First-principles data

Q: What does LAK give for a neutral Ag vacancy in LiAgGa2S4 in I-4 (32-atom cell)?
A: The calculated widest gap near the Fermi level is 3.127 eV and the calculated gap between filled and empty levels is 0.000 eV.

In the lab, Ga2Al3N5 (alloy, P63mc) shows a band gap of 5.0 eV (film, 10 K, band-edge photoluminescence peak).
Task: estimate the CAM-B3LYP result for rhombohedral Ga2Al3N5 in R3m, rhombohedral.
Answer: calculated widest gap near the Fermi level 7.382 eV and calculated gap between filled and empty levels 7.382 eV

Q: What does HSE give for As replacing O (AsO) (site 1 of 2) in orthorhombic perovskite ScAlO3 (1 in 24)?
A: The calculated widest gap near the Fermi level is 1.924 eV, the calculated gap between filled and empty levels is 1.846 eV, the net spin moment of the cell is 1 μB and the largest spin moment on one atom is 0.366 μB.

Q: What does HSE12s give for Mg3Cd3Se4Te2 in P1?
A: The calculated widest gap near the Fermi level is 1.822 eV and the calculated gap between filled and empty levels is 1.822 eV.

As measured, undoped Ag2CO3 (monoclinic, P21/m) has a band gap of 2.5 eV.
Task: estimate the vdW-DF-C09 result for Se substituting for C in Ag2CO3 in P21/m (25% Se).
Answer: calculated widest gap near the Fermi level 0.742 eV and calculated gap between filled and empty levels 0.742 eV

In experiments on undoped Ca2Sb2O7 (orthorhombic, Imma), the band gap is 4.5 eV (powder, UV-vis diffuse reflectance).
Task: estimate the TM result for a neutral missing Sb atom (VSb) in pyrochlore Ca2Sb2O7 (44-atom cell).
Answer: calculated widest gap near the Fermi level 1.419 eV and calculated gap between filled and empty levels 0.000 eV

As measured, undoped SiO2 (P42/mnm) has an optical gap of 8.75 eV (single crystal, 290 K, optical absorption threshold).
Task: estimate the r²SCAN result for Ir replacing Si (IrSi) in stishovite (SiO2) in P42/mnm, tetragonal (1 in 16).
Answer: calculated widest gap near the Fermi level 3.360 eV and calculated gap between filled and empty levels 0.480 eV

Q: What does LDA give for Cd replacing Na (CdNa) in hexagonal NaH3PNO3 in P63, hexagonal (1 in 6)?
A: The calculated widest gap near the Fermi level is 3.186 eV and the calculated gap between filled and empty levels is 0.054 eV.

Task: estimate the r²SCAN+rVV10 result for a neutral missing In atom (VIn) (site 2 of 2) in trigonal InGaAl2N4 in P3m1, trigonal (48-atom cell).
Answer: calculated widest gap near the Fermi level 0.417 eV and calculated gap between filled and empty levels 0.000 eV

Task: estimate the r²SCAN+rVV10 result for tetragonal Fr2MnCl4 in I4/mmm, tetragonal.
Answer: calculated widest gap near the Fermi level 3.665 eV and calculated gap between filled and empty levels 3.665 eV

Q: What does HSE give for Pb substituting for Sn (site 2 of 2) in MgGeSn2O6 in R3 (1 in 8)?
A: The calculated widest gap near the Fermi level is 1.991 eV and the calculated gap between filled and empty levels is 1.991 eV.

Q: What does HSE give for rhombohedral HgGa4As4Se in R3m, rhombohedral?
A: The calculated widest gap near the Fermi level is 0.951 eV and the calculated gap between filled and empty levels is 0.951 eV.